First-principles data

crystal, symmetry, case, theory, result, observed
orthorhombic lithium strontium antimonide (LiSrSb), "Pnma, no. 62", (013) slab, r²SCAN, specific surface energy 0.68 J/m2, -
rhombohedral germanium monoselenide, -, -, HSE, calculated electronic band gap 0.65 eV, "GeSe (Pnma): band gap = 1.0 eV (single crystal, optical absorption)"
tetragonal Ag2MgGeSe4, "I-4, no. 82", -, r²SCANh, calculated direct band gap 1.62 eV; calculated band gap including spin-orbit coupling 1.58 eV; D_calc 5.06 g/cm3; energy above the lowest-energy combination of other phases 8 meV atom⁻¹, -
orthorhombic Nb7B4C4, "Immm, no. 71", -, r²SCAN, D_calc 7.51 g/cm3; energy above the lowest-energy combination of other phases -6 meV atom⁻¹; cohesive energy of the solid 7.42 eV atom⁻¹; Fermi-level density of states 0.19 per eV per atom, -